{"compound": "Ca2 O6 Sc1 Ta1", "space_group": "P21/c", "method": "r2SCAN", "ion-clamped dielectric constant (r²SCAN)": 4.30}
{"compound": "N3 P1 Ti1", "space_group": "Amm2", "method": "r2SCAN", "ion-clamped dielectric constant (r²SCAN)": 6.73}
{"compound": "MgCd(SCN)4", "space_group": "P21", "method": "r2SCAN", "ion-clamped dielectric constant (r²SCAN)": 2.29}
{"compound": "indium monoselenide (InSe)", "space_group": "Pnnm", "measured": "InSe (layered, R3m): electronic permittivity = 7.34 (in the basal plane, reflectivity)", "method": "r2SCAN", "ion-clamped dielectric constant (r²SCAN)": 10.73}
{"compound": "Al1 K2 Li1 P2", "space_group": "Ibam", "method": "r2SCAN", "ion-clamped dielectric constant (r²SCAN)": 5.32}
{"compound": "Bi2O3", "space_group": "P-3m1", "method": "r2SCAN", "ion-clamped dielectric constant (r²SCAN)": 7.67}
{"compound": "LiCaN", "space_group": "Pnma", "method": "r2SCAN", "ion-clamped dielectric constant (r²SCAN)": 5.27}
{"compound": "Ba2 O6 V1 Y1", "space_group": "Amm2", "method": "r2SCAN", "ion-clamped dielectric constant (r²SCAN)": 4.08}